First-principles data

Compound, Symmetry, System, Theory, Remark, Result, measured
NiC2N2S2, C2/m, "neutral N vacancy, 42-atom cell", r2SCAN+rVV10, -, mean outward NN displacement Δr around the defect -1.155 Å; largest atomic shift in the host crystal 1.325 Å, -
Mg3Rh4W, "I4/mmm, #139", "neutral antisite tungsten on the rhodium sublattice, periodic cell with 32 atoms", r²SCAN, -, N(E) within ~0.4 eV of E_F 0.385 states/eV per atom, -
rhombohedral GaLaO3, -, "silver dopant on a gallium site, site fraction 1/8", DD-RSH-CAM, doubtful, theoretical max. energy gap near E_F 3.658 eV, undoped GaLaO3 (Pnma): band gap 4.4 eV
Cu5Mg, "F-43m, #216", -, PBEsol, -, N(E) within ~0.4 eV of E_F 0.360 states/eV per atom, -
O4PtTi, "I41md, #109", "phosphorus dopant on an oxygen site (next to 2 Pt and 1 Ti), site fraction 1/24", HSE06, doubtful, theoretical max. energy gap near E_F 0.983 eV, -
GaIn5S8, "I-4, #82", -, HSE06, -, N(E) within ~0.4 eV of E_F 0.217 states/eV per atom, -
Mn3Co, Pm-3m, "Ir substituting for Co, 1 in 8", HSE06, doubtful, N(E) within ~0.4 eV of E_F 0.762 states/eV per atom, -
ScSe2, "P-1, #2", -, HISS+SOC, -, theoretical minimum direct band gap 2.784 eV; hole effective mass m_h* harmonically averaged over directions 0.439 mₑ, -
Mg2N2Zn, "C2/m, #12", -, BEEF-vdW, -, average electron effective mass 0.19 mₑ, -
CuBiSeTe, -, "neutral Se-on-Te antisite in a sheet, 32-atom cell", LDA, -, EA 5.06 eV, -
Zr2Rh2Au, P4/mbm, "(100) surface, 11.0 Å film", PET-OMAD-S (machine-learned potential), "doubtful: the cells may differ in a second way, such as a distortion that only some of them made, so their differences needn't come from the stated change", surface energy 1.89 J/m^2, -
Pd6NiSn, P4/mmm, -, r²SCAN, -, atomic volume 15.0 Å³ per atom, -
Ge4Ni4Pt3, "P3m1, #156", "neutral vacant platinum site (14-fold site), 33-atom supercell, elemental reference states", SevenNet-l3i5 (machine-learned potential), -, E_f 1.14 eV, -
Ag4Cu, "I4/m, #87", "(101) facet, 10.0 Å slab", HSE12, -, work function Φ 3.83 eV, -
Ba3N2O12Si6, "P-3, #147", "arsenic dopant on a nitrogen site, site fraction 1/4", r²SCAN, doubtful: two programs disagree under PBEsol, ΔE_sub 5.88 eV, -
S3SeSn2, "P3m1, #156", "aluminum dopant on a tin site (next to 6 S), site fraction 1/8", r2SCAN+D3(BJ), -, ΔE_sub -0.40 eV, -